We ran r²SCAN+rVV10 on Zn3In8Sn3N14 (P21) and found that its shear modulus is 60 GPa and its Young modulus is 159 GPa.
We ran r²SCAN+rVV10 on rhombohedral Bi3Pb6Tl (R-3m) and found that its V/N is 30.6 Å3/atom.
We ran AMSET without the carriers' screening of phonons (r²SCAN's bands fitted to HSE06's, with spin-orbit coupling) on triclinic AlGaIn2SiTe4 (P1) and found that its AMSET thermopower at n = 10¹⁹ cm⁻³ and T = 600 K is -443 μV/K, its polar optical phonon scattering rate of electrons in the pure crystal at 600 K is 67.7 per ps, its relative contribution of polar optical phonons to electron scattering in the pure crystal at 600 K is 81 % and its electrical conductivity at an electron concentration of 10¹⁹ cm⁻³ and 600 K (AMSET) is 69 S/cm.
We ran HSE on orthorhombic CaGaO4B (Ccc2) and found that its theoretical band gap is 5.86 eV.
We ran r²SCAN on orthorhombic VCs3O4 (Pmmn) and found that its V/N is 23.2 Å3/atom.
We ran Boltzmann equation in the hybrid HSE06, with Al's mass set to 88.9 on AlVO4 (Cmcm) (temperature: 300, mass of: Al, mass: 88.9) and found that its average lattice thermal conductivity at 300 K from the Boltzmann transport equation (HSE06, mass of one element changed) is 14.82 W/(m K), its maximum directional κ_lat at T = 300 K from the phonon BTE with HSE06 force constants and an artificial mass for one element is 17.59 W/(m K), its lattice thermal conductivity along the least conductive direction at 300 K (BTE, HSE06, atomic mass of one element changed) is 12.28 W/(m K), its lattice thermal conductivity anisotropy ratio κ_max/κ_min at 300 K (BTE, HSE06, one element's mass changed) is 1.43, its HSE06-BTE mean phonon thermal conductivity κph at 300 K with no isotope disorder and the mass of one element substituted is 14.83 W/(m K) and its HSE06-BTE average phonon linewidth normalized by frequency at 300 K with mass substitution on one element is 1.40 %.
When orthorhombic TiNiK2O4 (Pca2_1) is calculated with r²SCAN+U, the V/N is 15.8 Å3/atom.
We ran r²SCAN on the (01-11) surface plane of trigonal Si4C4O (P-3m1) and found that its surface formation energy is 2.75 J/m^2.
When 9R-Si (R-3m) is calculated with PBEsol, quasi-harmonic to first order, the PBEsol coefficient of linear thermal expansion (CLTE) at 300 K, averaged over the three axes is 2.4 10⁻⁶/K, the mean linear CTE (300–1000 K, PBEsol) is 3.5 10⁻⁶/K, the mode-averaged Grüneisen parameter at 300 K calculated with the PBEsol functional is 0.40, the PBEsol thermal pressure coefficient at 300 K is 0.66 MPa/K, the αa at 300 K (PBEsol) is 2.3 10⁻⁶/K and the αb (300 K, PBEsol) is 2.3 10⁻⁶/K. As measured, Si (Fd-3m) has a Grüneisen parameter of 0.46 (thermal Grüneisen parameter) and a linear thermal expansion coefficient of 2.616 10⁻⁶/K (300 K, handbook value). As measured, Si (diamond cubic, Fd-3m) has a linear thermal expansion coefficient of 2.6 10⁻⁶/K (300 K).
When orthorhombic VMgO3 (Pnma) is calculated with r²SCAN+U, the lowest zone-centre optical mode frequency is 21 cm⁻¹.
When alpha-Si3N4 (temperature: 300) is calculated with GGA-PBEsol, the largest principal value of the PBEsol BTE lattice thermal conductivity tensor at 300 K is 140.52 W/(m K), the average κL at 300 K without isotope scattering (PBEsol, phonon BTE) is 117.77 W/(m K), the four-phonon scattering fraction for heat-carrying phonons at 300 K (BTE, PBEsol) is 1.7 %, the mean free path at which the normalised cumulative κph reaches 0.5 at 300 K in PBEsol BTE calculations is 517.1 nm, the κL along a at 300 K (PBEsol, phonon BTE) is 102.75 W/(m K) and the BTE-calculated LTC parallel to the b axis at 300 K using the PBEsol functional is 102.75 W/(m K). In the lab, Si3N4 (P31c) shows a thermal conductivity of 59 W/(m K) (300 K).
When tetragonal ordered Cu2Cd0.5Zn0.5O4 (I-4) (temperature: 300) is calculated with r²SCAN, the maximum directional lattice thermal conductivity at 300 K from the Boltzmann transport equation with r2SCAN is 3.53 W/(m K), the isotropic average of the lattice thermal conductivity tensor at 300 K without isotopic disorder (phonon Boltzmann equation, r2SCAN meta-GGA) is 2.95 W/(m K), the fractional four-phonon contribution to the inverse lifetime of heat-carrying phonons at 300 K from Boltzmann transport theory at the r2SCAN level is 18.4 %, the κ-weighted median phonon MFP (r2SCAN, BTE, 300 K) is 11.0 nm, the BTE-calculated LTC along the a axis at 300 K using r2SCAN is 2.63 W/(m K) and the b-axis lattice thermal conductivity at 300 K from the Boltzmann transport equation with r2SCAN is 2.63 W/(m K).